Computed values

Q: What does PBEsol give for ZrVSi4 (space group P2)?
A: The mean atomic volume is 14 Å^3/atom.

In the lab, Ca3WO6 (P21/c) shows a volume of 12.91 Å³/atom (diffraction).
Q: What does PBEsol give for Ca3WO6 (space group R-3)?
A: The mean atomic volume is 14 Å^3/atom.

Task: estimate the r2SCAN result for In5P2As3 (space group Imm2) (+2% (010) biaxial strain).
Answer: mean atomic volume 28 Å^3/atom

Experimentally, HfO2 (P21/c) has a volume of 11.53 Å³/atom (diffraction).
Q: What does PBEsol give for ferroelectric orthorhombic HfO2?
A: The mean atomic volume is 11 Å^3/atom.

Task: estimate the rev-vdW-DF2 result for As4S4TeSe (space group Imm2) (+1.5% uniaxial deformation along [100]).
Answer: mean atomic volume 27 Å^3/atom

Q: What does PBE+D4 give for Na4SrS2F2 (space group P4/mmm)?
A: The mean atomic volume is 27 Å^3/atom.

Task: estimate the PBEsol result for Ga3PAsSb (space group Imm2) (+2.4% uniaxial strain along [001]).
Answer: mean atomic volume 24 Å^3/atom

Task: estimate the PBE+U result for Eu2CdP2 (space group Cmc2_1).
Answer: mean atomic volume 26 Å^3/atom

Task: estimate the PBE result for Sr2Ti2O3Se3 (space group Cmmm) (under 3 GPa).
Answer: mean atomic volume 18 Å^3/atom

When GaN (P63mc) is measured, the volume is 11.52 Å³/atom (diffraction).
Q: What does PBE give for rock-salt GaN (space group Fm-3m)?
A: The mean atomic volume is 10 Å^3/atom.

Task: estimate the PBE result for LiAgSe (space group P4/nmm) (-2% (001) biaxial strain).
Answer: mean atomic volume 18 Å^3/atom

Task: estimate the PBEsol result for Hf2ZrTiO8 (space group P-42m) (-1.5% (001) biaxial strain).
Answer: mean atomic volume 10 Å^3/atom